First-principles data

formula & symmetry & case & experimental value & theory & remark & result \\
\hline
(100)-oriented Pb$_{3}$S$_{2}$Se surface & Immm, orthorhombic & 8.4 Å film & - & SG4 & doubtful: it includes the strain energy of another functional's geometry & γ$_{surf}$ 0.34 J m⁻² \\
CoFCl & P2$_{1}$/m, monoclinic & 2D sheet, 1 layer & - & HSE06 hybrid DFT & doubtful: it includes the strain energy of another functional's geometry & E$_{f}$ -1.90 eV atom⁻¹ \\
AlB2-type yttrium diboride & P6/mmm, hexagonal & - & volume = 12.12 Å³/atom (diffraction) & GGA-PBEsol & - & V/N 11.8 Å³ per atom \\
Ag$_{2}$Pd$_{9}$Fe & P4/mmm, tetragonal & neutral Pd$_{Ag}$ center, 24-atom cell & - & GGA-PBEsol & - & mean density of states in a window of roughly ±0.4 eV centred on E$_{F}$ 1.067 states/eV per atom; near-E$_{F}$ spin polarization -16.66 %; total spin magnetic moment of the cell 10.08 μ_B; highest spin magnetic moment among all atomic sites 3.346 μ_B \\
(010)-oriented Ag$_{2}$K$_{2}$GeSe$_{4}$ surface & Fddd, orthorhombic & 10.2 Å film & - & HSE06 hybrid DFT & - & γ$_{surf}$ 0.21 J m⁻² \\
ScZr2Bi & Cmcm & (110) surface, 8.3 Å film & - & GGA-PBEsol & - & electron work function 3.53 eV \\
BaSrCu2O3 & P-1 & - & - & r²SCANh & - & calculated energy gap 2.98 eV \\
sodium thiocarbonate (Na$_{2}$CS$_{3}$) & C2/c, monoclinic & - & - & HSE06 hybrid DFT & - & calculated largest eigenvalue gap in the neighborhood of the Fermi level 2.207 eV; calculated energy gap between occupied and unoccupied states 2.207 eV \\
Sn$_{3}$Ga$_{3}$Au$_{4}$ & P3m1, trigonal & neutral V$_{Au}$ center (site 4 of 4), 40-atom cell, from the pure elements & - & r2SCAN meta-GGA & doubtful & E$_{f}$ 0.76 eV \\
NiAs-type CoSb & P63/mmc & (11-20) surface, 3.8 Å film & - & r²SCAN+rVV10 & - & mean density of states in a window of roughly ±0.4 eV centred on E$_{F}$ 0.808 states/eV per atom; near-E$_{F}$ spin polarization -44.05 %; highest spin magnetic moment among all atomic sites 0.961 μ_B \\
Co$_{2}$FeW & P4/mmm, tetragonal & Au$_{Fe}$ center, 1 in 8 & - & r2SCAN meta-GGA & - & mean density of states in a window of roughly ±0.4 eV centred on E$_{F}$ 0.775 states/eV per atom \\
(10$\bar{1}$1)-oriented Cu$_{7}$Au$_{6}$ surface & R$\bar{3}$m, rhombohedral & 4.2 Å film & - & DFT-LDA & - & electron work function 5.23 eV \\
Si$_{2}$OSe$_{3}$ & C2/m, monoclinic & - & - & r²SCAN+D3(BJ) & - & effective mass of electrons 0.82 m0 \\
Ni$_{2}$TiNa$_{2}$S$_{4}$ & C2/m, monoclinic & - & - & SevenNet-0 (machine-learned potential) & - & min. optical phonon freq. at Γ (imag. as negative) 68.11 cm⁻¹ \\
(11$\bar{2}$0)-oriented ordered LaIn$_{0.25}$Ga$_{0.75}$ surface & R$\bar{3}$m, rhombohedral & 10.6 Å film & - & r2SCAN meta-GGA & doubtful: the cells may differ in a second way, such as a distortion that only some of them made, so their differences needn't come from the stated change & z$_{max}$ − z$_{min}$ of the slab's atomic positions 8.717 angstrom \\
Al$_{5}$Rh$_{6}$Ti & Cmmm, orthorhombic & neutral V$_{Rh}$ center (next to 7 Al and 1 Ti), 36-atom cell & - & GGA-PBEsol & - & mean density of states in a window of roughly ±0.4 eV centred on E$_{F}$ 0.376 states/eV per atom \\
AuBaGe & P2$_{1}$3, cubic & Cd$_{Au}$ center, 1 in 8 & - & GGA-PBEsol & - & substitution energy 0.84 eV \\
Ag$_{2}$Au$_{6}$Ge & Cmmm, orthorhombic & neutral Au$_{Ag}$ center, 27-atom cell & - & r2SCAN meta-GGA & doubtful: the cells may differ in a second way, such as a distortion that only some of them made, so their differences needn't come from the stated change & largest displacement of a host atom 0.292 angstrom \\
(010)-oriented Nb$_{2}$TaSc$_{3}$C$_{6}$ surface & C2/m, monoclinic & 4.8 Å film & - & rev-vdW-DF2 & - & electron work function 4.10 eV \\
In$_{4}$IrCo$_{3}$Fe$_{4}$Ti$_{4}$ & P$\bar{4}$3m, cubic & - & - & SevenNet-0 (machine-learned potential) & - & V/N 14.4 Å³ per atom \\
Ga$_{2}$Ni$_{3}$IrMn$_{2}$ & P$\bar{4}$m2, tetragonal & Au$_{Ni}$ center (site 2 of 3), 1 in 12 & - & GGA-PBEsol & - & lattice parameter a 3.835 angstrom; c lattice constant 6.757 angstrom; average distance from the impurity site to the 12 nearest atoms 2.654 angstrom; ΔV/V (per-atom volumes) 2.184 % \\
Zr2ZnN & Cmcm & (100) surface, 6.5 Å film & - & GGA-PBEsol & doubtful: the cells may differ in a second way, such as a distortion that only some of them made, so their differences needn't come from the stated change & electron work function 3.46 eV \\
Li3H3N2 & Pm & neutral H vacancy (site 1 of 2), 32-atom cell, from the pure elements & - & PET-OMat-S+D3(BJ) (machine-learned potential) & - & E$_{f}$ 2.37 eV \\
Ga$_{4}$PdSc$_{5}$ & P4/mmm, tetragonal & - & - & SOGGA & - & mean density of states in a window of roughly ±0.4 eV centred on E$_{F}$ 0.570 states/eV per atom \\
Pt$_{2}$Ti$_{4}$Si$_{3}$Ge & Amm2, orthorhombic & - & - & GGA-PBEsol & - & bulk modulus 177 GPa \\
ordered Si$_{0.5}$Ge$_{0.3125}$Sn$_{0.1875}$ & P1, triclinic & neutral V$_{Si}$ center (site 3 of 8), 32-atom cell, from the pure elements & - & BEEF-vdW & doubtful: it includes the strain energy of another functional's geometry & E$_{f}$ 0.44 eV \\
Si$_{5}$C & P$\bar{3}$m1, trigonal & neutral V$_{C}$ center, 36-atom cell & - & r2SCAN meta-GGA & - & mean density of states in a window of roughly ±0.4 eV centred on E$_{F}$ 0.140 states/eV per atom \\
ordered AlP$_{0.4}$Sb$_{0.6}$ & I$\bar{4}$m2, tetragonal & - & - & GGA-PBEsol & - & calculated largest eigenvalue gap in the neighborhood of the Fermi level 0.618 eV; calculated energy gap between occupied and unoccupied states 0.618 eV \\
(10$\bar{1}$0)-oriented CrLiRb$_{2}$Br$_{6}$ surface & P$\bar{3}$m1, trigonal & 12.6 Å film & - & HISS & - & EA 3.33 eV \\
V2NbHfO8 & Cm & point defect Sc_V (6-fold site), on 1 of 6 sublattice sites & - & HSE03 & - & total spin magnetic moment of the cell 7 μ_B; highest spin magnetic moment among all atomic sites 1.403 μ_B \\
Sc$_{7}$Y & Fm$\bar{3}$m, cubic & neutral O$_{i}$ center, 32-atom cell, Y-rich & - & MACE-MPA-0 (machine-learned potential) & - & E$_{f}$ -6.24 eV \\
(100)-oriented ordered AlP$_{0.5}$As$_{0.5}$ surface & Pmn2$_{1}$, orthorhombic & 3.9 Å film & - & r2SCAN meta-GGA & - & EA 3.62 eV \\